HfZr2GeO8 (Cmmm)
functional: DFT-PBEsol
formation enthalpy: -3.04 eV/atom

zinc metavanadate (C2), -2% uniaxial strain parallel to [100]
functional: DD-r2SCANH
calculated energy band gap: 4.66 eV
measured: ZnV2O6 (C2): optical gap 2.09 eV (from a Tauc plot for an indirect gap, at an unstated temperature, by diffuse reflectance, on a powder)